{"formula": "monoclinic Na2UPuS4", "sg": "P2/m", "xc": "DFT-r2SCAN", "volume [Å³ per atom]": 23.9}
{"formula": "tetragonal Ba4Sr4Mg", "sg": "I4/m", "xc": "DFT-r2SCAN", "volume [Å³ per atom]": 57.1}
{"formula": "triclinic C12H10N10Zn", "sg": "P-1", "xc": "r2SCAN+rVV10", "volume [Å³ per atom]": 10.2}
{"formula": "Rb4IrSbCl12", "sg": "P4/mmm", "xc": "r2SCAN+rVV10", "volume [Å³ per atom]": 26.9}
{"formula": "orthorhombic CuMg14CoO16", "sg": "Pmmm", "xc": "r2SCAN+U", "volume [Å³ per atom]": 9.3}
{"formula": "Eu2Ni4GeSi3", "sg": "P4mm", "xc": "DFT-r2SCAN", "volume [Å³ per atom]": 15.9}
{"formula": "monoclinic CsPbHgCl5", "sg": "C2/c", "xc": "r2SCAN+rVV10", "volume [Å³ per atom]": 34.2}
{"formula": "trigonal LaMgOsO6", "sg": "P312", "xc": "DFT-r2SCAN", "volume [Å³ per atom]": 13.3}
{"formula": "orthorhombic K2LiInBi2", "sg": "Ibam", "xc": "r2SCAN+rVV10", "volume [Å³ per atom]": 33.1}
{"formula": "monoclinic HfZrTiNi2Pd2As4", "sg": "Pm", "xc": "DFT-r2SCAN", "volume [Å³ per atom]": 16.6}
{"formula": "orthorhombic Ca3PtP2", "sg": "Pnma", "xc": "DFT-r2SCAN", "volume [Å³ per atom]": 22.7}
{"formula": "orthorhombic Lu2NiSn6", "sg": "Cmmm", "xc": "DFT-r2SCAN", "volume [Å³ per atom]": 23.3, "experimental value": "volume = 23.24 Å³/atom (diffraction)"}
{"formula": "Sc5O5N", "sg": "C2/m", "xc": "DFT-r2SCAN", "volume [Å³ per atom]": 11.6}
{"formula": "trigonal NaPbBiBr6", "sg": "P-31c", "xc": "r2SCAN+rVV10", "volume [Å³ per atom]": 33.8}
{"formula": "monoclinic Y2Ti4Co3N3", "sg": "C2/c", "xc": "DFT-r2SCAN", "volume [Å³ per atom]": 13.2}
{"formula": "orthorhombic PdAuBi", "sg": "Cmcm", "xc": "DFT-r2SCAN", "volume [Å³ per atom]": 20.7}
{"formula": "TiNiSi-type MnNiSi", "xc": "DFT-r2SCAN", "volume [Å³ per atom]": 12.0}
{"formula": "Ba2Au3ZnSb4", "sg": "P-4m2", "xc": "r2SCAN+rVV10", "volume [Å³ per atom]": 26.3}
{"formula": "cubic ZrAgAuZn", "sg": "F-43m", "xc": "DFT-r2SCAN", "volume [Å³ per atom]": 17.6}
{"formula": "tetragonal Sr2Sc2Bi2P", "sg": "I4/mmm", "xc": "r2SCAN+rVV10", "volume [Å³ per atom]": 29.9}
{"formula": "ThPuH5", "sg": "P4/mmm", "xc": "DFT-r2SCAN", "volume [Å³ per atom]": 11.4}
{"formula": "orthorhombic Nb2W3Mo", "sg": "Cmmm", "xc": "DFT-r2SCAN", "volume [Å³ per atom]": 16.4}
{"formula": "tetragonal Y2Pd3Ga4Al", "sg": "P-4m2", "xc": "DFT-r2SCAN", "volume [Å³ per atom]": 18.4}
{"formula": "monoclinic Y2MoCrC3", "sg": "Cm", "xc": "DFT-r2SCAN", "volume [Å³ per atom]": 14.3}